First-principles data

Task: estimate the DFT-PBE result for half-Heusler SnAuSc [F-43m].
Answer: mean atomic volume 23 Å^3/atom
In experiments on it, the volume is 22.04 Å³/atom (diffraction).

Task: estimate the DFT (r2SCAN) result for defect chalcopyrite In2CdSe4.
Answer: mean atomic volume 29 Å^3/atom

Task: estimate the SevenNet-0 (machine-learned potential) result for NbVCN [P3m1].
Answer: mean atomic volume 10 Å^3/atom

Task: estimate the PW91 result for ordered Mg3As0.5P1.5 [R-3m].
Answer: mean atomic volume 22 Å^3/atom